compound, symmetry, system, expt., theory, remark, result
InGaN2, I-42d, "(101) surface, ending in half a plane of N over In", -, r²SCAN, -, E − E_VBM of occupied surface states 0.13 eV; directionally averaged tensile surface stress 0.0 N/m
zinc-blende InAs, F-43m, -, volume 27.79 Å³/atom (diffraction), r2SCAN+rVV10, -, cell volume per atom 28.1 Å³ per atom
Rb2Hg3S4, Ibam, interstitial Hg, -, HSE06, further charges may be stable, transition level ε(+2/0) measured from the VBM 1.67 eV; transition level ε(+2/0) measured down from the CBM 1.06 eV
C49 TiGe₂, -, "(001) surface, terminated by TiGe₂ over TiGe₂", -, r²SCAN, -, work function φ 4.39 eV
BaCa₂MgSi₂O₈, P3̄, "Al_Mg defect, in the growth regime where the defect forms most readily", -, r2SCAN with HSE06 band edges, -, formation energy with the Fermi level at midgap -0.02 eV
inverse trirutile V₂WO₆, -, "(001) surface, terminated by VO₂ over WO₂, from the bulk band edges", -, r2SCAN+U, -, conduction band minimum below the vacuum level 3.16 eV
Y6BSe3S2, C2/m, "(131) surface, ending in Y over Y4BSe3S2", -, r²SCAN, -, directionally averaged tensile surface stress 1.4 N/m
Mn(SeO₃)₂, P2₁/c, "(001) surface, terminated by O over Se, from the bulk band edges", -, HSE06, -, ionization energy 9.04 eV
Ti₃Ge, I4̄, "(110) surface, terminated by Ti over Ti and TiGe", -, r²SCAN, -, specific surface energy 1.77 J/m2
InAlAs2, R3m, "Mg on Al's site, in the growth that favours it most", -, r2SCAN+rVV10 with HSE06 band edges, -, formation energy at the VBM for charge state 0 0.70 eV; formation energy at the VBM for charge state -1 0.74 eV
Hf₀.₇₅Sc₀.₂₅Al₃, Pm3̄m, random alloy, -, r²SCAN, -, enthalpy of formation -0.43 eV atom⁻¹
HgZnTe₂, P4̄m2, "V_Hg defect, in the growth regime where the defect forms most readily", -, r2SCAN+rVV10 with HSE06 band edges, further charges may be stable, formation energy with the Fermi level at midgap 0.67 eV
HfO₂, P4₂/nmc, Cᵢ defect, -, HSE06, -, transition level ε(+1/0) measured from the VBM 4.03 eV; transition level ε(+1/0) measured down from the CBM 2.34 eV
MgSn(BO3)2, R-3, "(0001) surface, ending in half a plane of Mg over BO3", -, r²SCAN, -, "shift of the outer Mg atoms toward the vacuum, relative to the slab midplane -0.63 Å"
GaSbO4, Cmmm, "(131) surface, ending in O over O and GaSb", -, r²SCAN, -, "shift of the outer O atoms toward the vacuum, relative to the slab midplane 0.10 Å"
cuprite (Cu₂O), -, Mg_Cu defect, -, HSE06, -, magnetic moment (q = +1) 0 Bohr magnetons; magnetic moment (q = 0) 1 Bohr magnetons
CdZnS₂, Pna2₁, Ni_Zn defect, -, r2SCAN with HSE06 band edges, -, "zero-phonon energy for electron capture at a centre of charge +1 2.12 eV; Franck–Condon relaxation energy on electron trapping by the +1 charge state 0.30 eV; ⟨ħω⟩ (e⁻ capture, initial q = +1) 31 meV; S (Huang–Rhys, lower bound) for e⁻ capture at q = +1 9.7; classical activation energy for non-radiative electron capture by a centre of charge +1 2.75 eV; emission peak energy for radiative electron capture in charge state +1 1.82 eV"
CaCo₂F₆, P3̄1m, "(101̄1) surface, terminated by F over F and Co", -, r2SCAN+U, -, specific surface energy 0.59 J/m2
SrMg2O3, Immm, "(001) surface, ending in Mg over O, from the bulk band edges", -, HSE06, -, conduction band minimum below the vacuum level 0.31 eV
zinc-blende SiGe, F4̄3m, "As_Si–P_Ge center, ordered arrangement of the alloy atoms", -, HSE06, As_Si–P_Ge can rearrange into a lower defect, magnetic moment (q = +1) 1 Bohr magnetons; magnetic moment (q = 0) 0 Bohr magnetons
Ag2CdGeTe3Se, Cm, "(010) surface, ending in CdGeTeSe over AgTe", -, r2SCAN+rVV10, -, work function φ 5.24 eV
orthorhombic GdTiO₃, -, "(100) surface, terminated by 2 O over Gd", -, r²SCAN, -, "shift of the outer O atoms toward the vacuum, relative to the slab midplane -0.22 Å"
CuZn(OH)₃Cl, P2₁/m, "(010) surface, terminated by a half-occupied layer of H over a half-occupied layer of O, a half-occupied layer of Cu, a half-occupied layer of O, a half-occupied layer of H and ZnOHCl", -, r2SCAN+rVV10, -, "shift of the outer H atoms toward the vacuum, relative to the slab midplane -0.07 Å"
Y₂PtSn, P2₁/m, "(001) surface, terminated by Y over Sn", -, r²SCAN, -, specific surface energy 1.08 J/m2
MgGa₂O₄, P4₁22, "V_O defect, 8d site (0.01, 0.26, 0.75), growth conditions most favorable to the defect", -, r2SCAN with HSE06 band edges, further charges may be stable, formation energy at the VBM for charge state +2 -3.90 eV; formation energy at the VBM for charge state +1 -1.09 eV; formation energy at the VBM for charge state 0 1.80 eV
Cu3Au-type NaPb₃, -, "(111) surface, terminated by NaPb₃ over NaPb₃", -, r²SCAN, -, directionally averaged tensile surface stress 0.1 N/m
Ti₄In₃Al, P4/mmm, "(100) surface, terminated by In₂Al (out of In₃Al) over 4 Ti", -, r²SCAN, -, work function φ 4.21 eV
post-aragonite BaCO₃, -, K_Ba defect, -, DD-RSH-CAM, further charges may be stable, transition level ε(0/−1) measured from the VBM 1.79 eV; transition level ε(0/−1) measured down from the CBM 7.00 eV
La₁₁Mn₃C₁₈, R3̄, "(0001) surface, terminated by La over La₉Mn₃C₁₈, from the bulk band edges", -, r²SCAN, -, conduction band minimum below the vacuum level 2.65 eV
CdZn₂Se₃, Cc, "(010) surface, terminated by CdZnSe over Se", -, r2SCAN+rVV10, -, specific surface energy 0.52 J/m2
RbNa₂BO₃, Pmmn, Be_B defect, -, r2SCAN with HSE06 band edges, further charges may be stable, "zero-phonon energy for electron capture at a centre of charge 0 2.63 eV; Franck–Condon relaxation energy on electron trapping by the 0 charge state 1.21 eV; ⟨ħω⟩ (e⁻ capture, initial q = 0) 71 meV; S (Huang–Rhys, lower bound) for e⁻ capture at q = 0 17.1; classical activation energy for non-radiative electron capture by a centre of charge 0 0.42 eV; emission peak energy for radiative electron capture in charge state 0 1.42 eV"
HfPdGa, P6̄2c, "(112̄2) surface, terminated by a half-occupied layer of Pd over Pd and Ga and, on the other side, terminated by a half-occupied layer of Pd over HfPd", -, r²SCAN, -, average surface energy 1.78 J/m2; azimuthally averaged mean surface stress (tensile > 0) 1.9 N/m